formula	space group	case	experiment	method	remark	result
SrHOI	No. 12	Br replacing I, 25% Br	-	HSE	-	calculated largest gap near EF 4.975 eV; calculated occupied-unoccupied gap 4.975 eV
ZnO	No. 216	Na replacing Zn, 1 in 16	undoped ZnO (zinc blende, F-43m): band gap = 3.27 eV	HSE	-	calculated largest gap near EF 2.540 eV; calculated occupied-unoccupied gap 0.000 eV
Ga7P3As4	R3m	-	-	HSE	-	calculated largest gap near EF 1.725 eV; calculated occupied-unoccupied gap 1.725 eV
Pt₂Tl₂O₇	No. 227	Pb replacing Tl, 1 in 8	-	WC	-	calculated largest gap near EF 0.555 eV; calculated occupied-unoccupied gap 0.000 eV
CrPO₅	-	Si replacing P in a sheet, 1 in 4	-	HSE	doubtful: differences from other cells or methods may come from unequal k-meshes, smearings or other settings	calculated largest gap near EF 0.823 eV; calculated occupied-unoccupied gap 0.670 eV; maximum site-projected spin moment 0.912 μ_B
NbAlO₄	No. 13	Zn replacing Al, 1 in 8	-	HSE	-	calculated largest gap near EF 4.426 eV; calculated occupied-unoccupied gap 0.023 eV; total magnetic moment per cell 1 μ_B; maximum site-projected spin moment 0.108 μ_B
Al₂AuAgO₄	No. 187	neutral antisite Ag on the Al sublattice, 32-atom cell	-	HSE	doubtful: the moment doesn't fit the electron count, so bands are partly filled on this k-mesh	calculated largest gap near EF 0.214 eV; calculated occupied-unoccupied gap 0.000 eV; total magnetic moment per cell 0.500 μ_B; maximum site-projected spin moment 0.414 μ_B
CdAg₂SiS₄	No. 31	-	band gap = 2.56 eV (powder, diffuse reflectance)	DD-r2SCANH	-	calculated largest gap near EF 2.659 eV; calculated occupied-unoccupied gap 2.659 eV
RhNiF₆	No. 149	-	-	r²SCAN	-	calculated largest gap near EF 1.611 eV; calculated occupied-unoccupied gap 0.167 eV
TiCu₂Ag₂S₄	No. 121	Hf replacing Ti, 1 in 4	-	GGA-PBEsol	-	calculated largest gap near EF 1.402 eV; calculated occupied-unoccupied gap 1.402 eV
IrCa₄O₆	No. 167	C replacing O, 1 in 24	-	r²SCAN	-	calculated largest gap near EF 1.621 eV; calculated occupied-unoccupied gap 0.000 eV
ordered Ga₀.₂Al₀.₈P₀.₈As₀.₂	No. 82	Sb replacing P, 1 in 16	-	HSE	-	calculated largest gap near EF 2.082 eV; calculated occupied-unoccupied gap 2.082 eV
TaGdO₄	No. 13	Ti replacing Ta, 12.5% Ti	-	HSE	-	calculated largest gap near EF 4.584 eV; calculated occupied-unoccupied gap 0.364 eV; total magnetic moment per cell 55 μ_B; maximum site-projected spin moment 6.936 μ_B
ordered In₀.₁₂₅Ga₀.₈₇₅P₀.₈₇₅As₀.₁₂₅	No. 8	neutral antisite As on the P sublattice (site 3 of 4), 32-atom cell	-	r2SCAN+rVV10	-	calculated largest gap near EF 1.643 eV; calculated occupied-unoccupied gap 1.643 eV
ordered Cd₂Sn₂.₅Ge₀.₅O₈	No. 2	-	-	RS-DDH	-	calculated largest gap near EF 3.379 eV; calculated occupied-unoccupied gap 3.379 eV
ordered Ge₀.₂Si₀.₈O₂	No. 8	S replacing O (site 3 of 7), 1 in 20	-	PBE0	-	calculated largest gap near EF 6.304 eV; calculated occupied-unoccupied gap 6.304 eV